LiWO₃ [R3̄c] by RPBE → theoretical band gap 0.00 eV
rocksalt lithium bromide, (001) face, 13.8 Å thick by HSE06@PBE → theoretical band gap 5.98 eV; vs measured: bulk LiBr (rock salt, Fm-3m): band gap 7.6 eV (mostly low-temperature values)
RuAl₂ [I4/mmm], (110) face, 8.8 Å thick by SCAN → theoretical band gap 0.00 eV; vs measured: bulk RuAl2 (Fddd): band gap 0.3 eV (polycrystal, 95% dense, Arrhenius fit of resistivity above 500 K)
t-hafnium dioxide, (100) face, 5.3 Å thick by LAK → theoretical band gap 2.94 eV; vs measured: HfO2 (phase not stated): band gap 6.0 eV (gate oxide)